formula & space group & case & functional & average volume per atom [A^3/atom] & measured \\
\hline
tetragonal TiAu$_{2}$ & I4/mmm, No. 139 & NM calculation & r2SCAN & 16.8 & TiAu2 (I4/mmm): volume 16.74 Å³/atom (diffraction) \\
Ac2MgHfTe6 & P21/c & - & r²SCAN+rVV10 & 32.9 & - \\
cubic Sc$_{3}$MgAs$_{4}$ & Pm$\bar{3}$m, No. 221 & - & r2SCAN & 20.6 & - \\
triclinic Cu$_{3}$O$_{2}$(O$_{2}$) & P$\bar{1}$, No. 2 & - & r²SCAN+U+rVV10 & 10.6 & - \\